DFT results

Compound; Symmetry; Case; Method; Remark; Atomic volume [Å³ per atom]; lab value
Cd5ZnS3Se3; P3m1; -0.5% biaxial strain in the (0001) plane; PET-OMat-S (machine-learned potential); -; 27; -
ZrS; P4/nmm; +2% biaxial strain in the (100) plane; MS2; -; 18; unstrained ZrS (P4/nmm): volume = 19.88 Å³/atom (diffraction)
PbSn₂Se₃; P3̄m1, #164; -; DFT (PBEsol); -; 27; -
fluorite CdF2; Fm-3m; -1.2% biaxial strain in the (001) plane; DFT (PBE); -; 14; unstrained CdF2 (Fm-3m): volume = 13.03 Å³/atom (diffraction)
LiFeS2; C2/m; -; DFT (PBEsol); not the ground state; 14; -
Cs₃CoF₆; Fm3̄m, #225; -; DFT (PBE); not the ground state; 22; -
double perovskite Ba₂ScSbO₆; -; -; r2SCAN meta-GGA; -; 14; -
YInGa₆N₈; C2/m, #12; -; r2SCAN+D3(BJ)-ATM; -; 11; -